Simulation summary

VNi3Se4 (P-43m) / r2SCAN / volume 20 Å³/atom
TiPdGe (P-62m), +0.5% axial strain in the [11-20] direction / PBEsol / volume 15 Å³/atom; vs expt.: unstrained TiPdGe (P-62m): volume = 15.52 Å³/atom (293 K, diffraction)
CsAlSi (P6_3/mmc) / PET-OMat-S+D3(BJ) (machine-learned potential) / shear modulus (Hill average) 19.26 GPa / Young's modulus (Hill average) 48.06 GPa / elastic constant C11 92.27 GPa / elastic constant C12 31.95 GPa / elastic constant C13 5.14 GPa / elastic constant C33 45.05 GPa
Ta2WCN2 (Pm) / r2SCAN / formation energy -0.8 eV/atom
POFCl2 (P2_1/c), external pressure of 8 GPa / MS0 / theoretical smallest direct gap 6.382 eV
TiNiCuAl (F-43m), under biaxial strain of +0.5% in the (001) plane / PBEsol / density of states within about 0.2 eV of the Fermi level 0.513 states/eV per atom / mean Fermi velocity 3.135 10⁵ m/s / energy relative to the unstrained cell 0.336 meV/atom / mean in-plane stress, positive in tension 0.814 GPa
Cu2CaSnSe3S (Cm) / r2SCAN / volume 25 Å³/atom
Si2STe3 (Cm) / HSE06+D3(BJ) / formation energy -0.2 eV/atom
Ba2ZnSbO6 (Fm-3m) / WC / density of states within about 0.2 eV of the Fermi level 0.959 states/eV per atom
ZrMo2N3 (P4/nmm) / PET-OMat-S (machine-learned potential) (remark: without LO-TO splitting) / highest zone-center phonon frequency 578 cm-1
CsAcSeTe (R3m) / r2SCAN / volume 43 Å³/atom
HfPtCu4 (F-43m) / PBEsol / Poisson's ratio (Hill average) 0.330 / longitudinal speed of sound in a polycrystal 4.713 km/s / transverse speed of sound in a polycrystal 2.373 km/s / elastic Debye temperature 336.4 K
Ti3LiAl2 (Cmmm) / HSE12s / lowest optical phonon at the zone centre (negative if imaginary) 191.3 cm⁻¹
Sc2CdGa (Fm-3m) / LDA / theoretical band gap 0.0 eV
Al5P2As3 (I-4m2) / HSE06 / theoretical band gap 2.1 eV
Sn2SiGe5 (Cm), under biaxial strain of +3% in the (001) plane / vdW-DF2 / lowest optical phonon at the zone centre (negative if imaginary) 46.45 cm⁻¹
LaAlPAs (R3m) / MACE-MPA-0+D3(BJ) (machine-learned potential) (remark: without LO-TO splitting) / highest zone-center phonon frequency 399 cm-1
ZrTa3Al2 (Fmm2) / PET-OMat-S (machine-learned potential) / formation energy -0.2 eV/atom
CaCdAg4S4 (C2/m) / LDA / theoretical band gap 0.0 eV
OsSi4Sb4 (P1) / r2SCAN / formation energy 0.1 eV/atom
FeCu2Ga4 (I4/mmm), -3% biaxial strain in the (100) plane / HSE06 (remark: without LO-TO splitting) / highest zone-center phonon frequency 333 cm-1
Cs2SrCl4 (I4/mmm) / HSE06 / elastic constant C13 7.84 GPa / elastic constant C33 31.53 GPa / elastic constant C44 4.96 GPa / Poisson's ratio (Hill average) 0.301 / longitudinal speed of sound in a polycrystal 2.986 km/s / transverse speed of sound in a polycrystal 1.595 km/s
In2S2Te (Cc) / PBEsol / bulk modulus 20 GPa
LuMgNO (P4/mmm), +1% biaxial strain in the (110) plane / r2SCAN / lattice constant a 3.269 Å / lattice constant c 4.509 Å / density 7.900 g/cm³ / mean distance to the nearest neighbour 2.254 Å / shortest distance from Mg to its first shell of neighbours 2.254 Å / longest distance from Mg to its first shell of neighbours 2.329 Å
Ta3Ru (P4/mmm) / vdW-DF-cx / formation energy -0.3 eV/atom
manganese gallium nitride (P-4m2), with the lattice vectors of Mn3AgN / PBEsol / density of states within about 0.4 eV of the Fermi level 0.895 states/eV per atom / highest zone-centre vibration of the computed cell 674.1 cm⁻¹ / largest spin moment on one atom 2.200 μB; vs expt.: unstrained Mn3GaN (cubic, Pm-3m): ordered moment = 2.34 μB (for Mn, 4.2 K)
TaW4 (R-3m), under biaxial strain of +2% in the (11-20) plane / PBEsol / volume 16 Å³/atom
Zr2Ti3Ir (R-3m) / MACE-MPA-0 (machine-learned potential) (remark: without LO-TO splitting) / highest zone-center phonon frequency 214 cm-1
LaZnAuAg (R3m) / PBEsol / bulk modulus 78 GPa
Ti3S5Se (R3) / HSE06+D3(BJ) / formation energy -1.5 eV/atom
LiFeI4 (I-4) / r2SCAN (remark: not the ground state) / mean electron effective mass 3.05 m_e
Ta2WNi (P4/mmm) / HSE06 / density of states within about 0.2 eV of the Fermi level 0.617 states/eV per atom / mean Fermi velocity 3.917 10⁵ m/s